Computed values

Formula & Space group & Case & Theory & Result & measured \\
\hline
RhIrTeO6 & P42nm & - & DFT-HSE06 & calculated band gap E$_g$ 1.10 eV & - \\
potassium manganese iron oxide (KMn$_2$FeO$_6$) & P$\bar{3}$1m, No. 162 & - & r2SCAN+U & theoretical density 3.55 g/cc; energy relative to competing phases 19 meV atom⁻¹ & - \\
Rh$_4$TiSc$_3$AsTe$_3$ & Pm, No. 6 & - & Meep, on r2SCAN & extinction ratio of the wire-grid polariser at a wavelength of 365 nm 27.5 dB; wire-grid polarizer transmittance at 365 nm 65 % & - \\
potassium aluminum vanadium oxide (K$_6$AlVO$_6$) & Cm, No. 8 & - & r2SCAN+U & theoretical density 2.75 g/cc; energy relative to competing phases 91 meV atom⁻¹ & - \\
yttrium titanium ruthenium oxide (YTiRuO$_6$) & C2/m, No. 12 & - & DFT-HSE06 & ion-clamped dielectric constant 5.32; min. optical phonon freq. (Γ point) 50 cm^-1; maximum phonon frequency ω$_{max}$ at Γ (with NAC) 760 cm^-1; static birefringence Δn(0) 2.34; lowest IR-active phonon frequency 146 cm^-1 & - \\
AgAlGeTe4 & I-4 & temperature: 600, bands: hse06, carriers: holes, doping: 19 & phonons at Γ and the response to a field (r2SCAN+rVV10) & static dielectric constant ε$_s$ (AMSET input) 12.3; effective polar-optical-phonon (POP) energy 21 meV & - \\
Cs2SeO3 & P-3m1 & - & DFT-r2SCAN & r2SCAN high-frequency relative permittivity 2.68 & - \\
strontium thorium arsenide (SrThAs$_2$) & R$\bar{3}$m, No. 166 & temperature: 300, grain: 50 & r2SCAN+rVV10 & κ$_L$ along the highest-κ direction at 300 K (r2SCAN, BTE) 9.94 W/(m K); average LTC at 300 K excluding isotope scattering, from r2SCAN Boltzmann transport calculations 8.71 W/(m K); four-phonon contribution to the total scattering rate of heat-carrying phonons at 300 K (BTE, r2SCAN) 9.2 %; r2SCAN BTE mean free path Λ$_{50}$ at 50% thermal conductivity accumulation at 300 K 38.5 nm; phononic thermal conductivity κ$_{ph}$ parallel to the crystallographic a axis at 300 K from the BTE at the r2SCAN level 9.94 W/(m K); κ$_{ph}$(300 K) parallel to b from the Peierls–Boltzmann equation at the r²SCAN level 9.94 W/(m K) & - \\
CuBO$_2$ & I$\bar{4}$2d, No. 122 & wavelength: 193, thickness: 1200, diameter: 40, bias: 3, gap: HSE06, bands: semilocal & a photodiode's simulation (drift-diffusion, with HSE06's gap and AMSET on r2SCAN's bands) & bandwidth (BW) as a photodiode 9.02 GHz; quantum efficiency at a wavelength of 193 nm 100 %; bandwidth-efficiency product 9.02 GHz; J$_{sat}$ 796.1 A/cm² & - \\
MgSc3N4 & Pm-3m & - & DFT-r2SCAN & net spin moment 0.08 Bohr magnetons per atom & - \\
gallium(III) nitride (GaN) & I432, No. 211 & - & DFT-r2SCAN & modulus of elasticity in shear 47 GPa; elastic modulus 125 GPa & GaN (P63mc): shear modulus 123 GPa (isotropic average of measured elastic constants); GaN (wurtzite, P63mc): Young's modulus 287 GPa \\
vanadium palladium gold nitride (V$_2$PdAu$_2$N) & P$\bar{3}$m1, No. 164 & - & DFT-r2SCAN & formation energy -0.55 eV per atom & - \\
platinum silicide (PtSi$_2$) & Fm$\bar{3}$m, No. 225 & (331) facet & DFT-r2SCAN & vacuum work function 4.75 eV & - \\
calcium bismuth oxide (CaBi$_2$O$_4$) & C2/c, No. 15 & - & r2SCANh, of the electrons alone, at long wavelengths & birefringence δ 0.151; RI 2.067 & - \\
strontium mercury arsenide (Sr$_2$HgAs$_2$) & Cmc2$_1$, No. 36 & - & r2SCAN+rVV10 & theoretical density 6.15 g/cc; energy relative to competing phases -34 meV atom⁻¹; cohesive energy per atom 3.22 eV per atom & - \\
CdHgMgK$_2$Te$_4$ & I222, No. 23 & - & DFT-HSE06 & calculated band gap E$_g$ 2.11 eV & - \\